Calculated properties

crystal  space group  case  lab value  theory  remark  result
rhombohedral Na₅H₄F  R3̄m  -  -  HSE06+BSE  -  binding energy Eb of the lowest-energy direct exciton 0.981 eV; lowest bright exciton energy 4.722 eV; refractive index at 589 nm including excitonic effects 1.913
RbAu2PSe4  I222  -  -  HSE06  doubtful: two programs disagree under PBEsol  maximum distance from Se to its first-shell neighbors 2.435 angstrom
tetragonal Cr₂LaSiGeC  P4mm  -  -  r²SCAN  -  c13 60.39 GPa; c33 227.6 GPa; c44 93.83 GPa; maximum local spin moment 1.815 μB; Poisson's ratio νH in the Hill approximation 0.208; aggregate compressional wave velocity VP 6.373 km/s
cubic SnCoAu₂  F4̄3m  -  -  r²SCAN  -  ΔEf 0.2 eV/atom
tetragonal GaAsS₄  I4̄  -  -  LDA  -  calculated direct band gap 1.819 eV
cubic Sc₄SiTe₃  Pm3̄m  -  -  MACE-MPA-0 (machine-learned potential)  -  ΔEf -1.0 eV/atom
tetragonal CoCu₂Sc  P4/mmm  on the lattice of ScIr2Co  -  r²SCAN  -  magnetic moment per atom 0.1 Bohr magnetons per atom
CuInTe2  Pmn21  -  CuInTe2 (I-42d): formation enthalpy = -107.1 kJ/mol  PET-MAD-S 1.6 (machine-learned potential)  -  ΔEf -0.3 eV/atom
orthorhombic ordered Cd₀.₆Hg₀.₄S  Imm2  +0.75% biaxial strain in the (001) plane  -  r²SCAN  -  hole conductivity effective mass (directional harmonic mean) 0.240 m0; strain energy Es 0.318 meV per atom; direction-averaged in-plane stress σip (positive for tension) 0.317 GPa
Ir2CoPdSi2  P3m1  -3% biaxial strain in the (0001) plane  -  r²SCAN  -  V/N 13 Å^3/atom
SnO  Pmn21  -  SnO (P4/nmm): volume = 18.13 Å³/atom (296 K, diffraction)  rev-vdW-DF2  -  V/N 19 Å^3/atom
orthorhombic Mg₄CaBaSb₄  Cmmm  -  -  GGA-PBEsol  -  V/N 29 Å^3/atom
tetragonal Pd₉CoMn₂  I4/mmm  I4/mmm order with 56% unlike pairs  -  SevenNet-0 (machine-learned potential)  -  ΔEf -0.1 eV/atom
PdGa5  I4/mcm  -  volume = 17.33 Å³/atom (diffraction)  PET-OMAD-S (machine-learned potential)  -  V/N 17 Å^3/atom
orthorhombic Ru₅Ir  Cmmm  -3% biaxial strain in the (001) plane, other dimensions held  -  TM  -  density of states N(E) averaged over approximately EF ± 0.2 eV 0.920 states/eV per atom
monoclinic ordered Sc₀.₆₂₅Ga₀.₃₇₅N  P2/m  -  -  PET-OMat-S (machine-learned potential)  -  K0 196 GPa